DFT results

| Crystal | Symmetry | Case | Functional | Remark | Result | measured |
|---|---|---|---|---|---|---|
| TiAl4 | I4/m | (101) surface | r2SCAN | - | surface formation energy 1.45 J/m^2 | - |
| AlMoO3 | R3c | temperature: 300 | Boltzmann equation in the hybrid HSE06 | without scattering by spins | average κ_L at 300 K (HSE06, BTE) 11.61 W m-1 K-1; phonon thermal conductivity κ_ph in the direction where it is lowest, from the Boltzmann equation with HSE06 at 300 K 10.81 W m-1 K-1; ratio of κ_L along the most conductive direction to that along the least conductive at 300 K (Boltzmann transport, HSE06) 1.22 | - |
| SrCa3Sn4O12 | Pm | - | r2SCAN | - | magnetic moment per atom 0.00 μ_B/atom | - |
| TlCuCdSiS4 | P31, #144 | temperature: 300 | Boltzmann equation in the hybrid HSE06 | - | average κ_L at 300 K (HSE06, BTE) 0.71 W m-1 K-1; phonon thermal conductivity κ_ph in the direction where it is lowest, from the Boltzmann equation with HSE06 at 300 K 0.61 W m-1 K-1; ratio of κ_L along the most conductive direction to that along the least conductive at 300 K (Boltzmann transport, HSE06) 1.24; mean relative phonon linewidth at 300 K (HSE06) 6.5 %; proportion of κ_lat carried by interband phonon tunnelling at 300 K in HSE06 25 % | - |
| Ni(ClO4)Cl | C2/c, #15 | - | r²SCAN+U | - | G-modulus 12 GPa; Young modulus 32 GPa | - |
| In4Al3P7 | Imm2, #44 | - | r2SCAN | - | magnetic moment per atom 0.00 μ_B/atom | - |
| Ti6PtPb | F4132, #210 | - | r2SCAN | - | bulk elastic modulus 135 GPa | - |
| CsRbPb2 | I41/acd | - | r²SCAN+rVV10 | - | bulk elastic modulus 13 GPa | - |
| HgCl2 | P63/mmc, #194 | - | HSE06+D3 | - | V/N 36.1 Å3/atom | HgCl2 (Pnma): volume = 27.37 Å³/atom (diffraction) |
| Lu2Ir5InB2 | P4/mbm, #127 | - | PBEsol | - | E_f -0.72 eV per atom | - |
| ScZr2 | Immm, #71 | spin-orbit: if heavy | r²SCAN with the coupling to phonons | - | Sommerfeld constant from r2SCAN with any spin-orbit coupling correction included 18.06 mJ/(mol K²) | - |
| Sr6La3Ga2GeV6O27 | P-31m, #162 | - | r2SCAN | - | bulk elastic modulus 194 GPa | - |
| Zn2In2RhVO9 | C2/m | - | HSE06 | - | calculated band gap 1.22 eV | - |
| Cd3ZnS4 | I-42m | - | r²SCAN+rVV10 | - | bulk elastic modulus 67 GPa | - |
| NaLiV2Mo2O12 | P-1, #2 | - | HSE06 | - | calculated lowest direct bandgap 4.34 eV | - |
| Mg11Zn(NO3)2(OH)14F8 | P1, #1 | - | HSE06 | - | calculated band gap 4.39 eV | - |
| WBO3 | R-3c, #167 | temperature: 300 | HSE06 | - | four-phonon scattering fraction for heat-carrying phonons at 300 K (BTE, HSE06) 3.0 %; HSE06 BTE mean free path Λ_50 at 50% thermal conductivity accumulation at 300 K 74.7 nm | - |
| Ba8Sr2Mg2Ga2OsTa2W3O30 | Immm | - | r²SCAN+U | - | calculated lowest direct bandgap 0.52 eV | - |
| PaTe5 | Cmcm, #63 | - | r²SCAN+rVV10 | - | theoretical density 6.94 g cm⁻³; signed distance to the hull of all other phases (positive above) 84 meV/atom; crystal binding energy relative to isolated atoms 3.69 eV per atom; Fermi-level density of states 0.49 per eV per atom | - |
| Be2SiTe4 | I-4 | - | r²SCAN+rVV10 | - | bulk elastic modulus 47 GPa | - |
| Hg3Mo8Se16 | R-3m, #166 | - | r²SCAN+rVV10 | - | V/N 22.3 Å3/atom | - |
| NiBeSi | P42/mmc, #131 | - | r2SCAN | - | V/N 11.8 Å3/atom | - |
| ScAsS | P3m1, #156 | - | r2SCAN | - | G-modulus 21 GPa; Young modulus 51 GPa | - |
| ZrMo4O14 | P-1, #2 | - | r²SCAN+rVV10 | without LO-TO splitting | maximum zone-center phonon frequency (no LO-TO splitting) 1003 cm^-1 | - |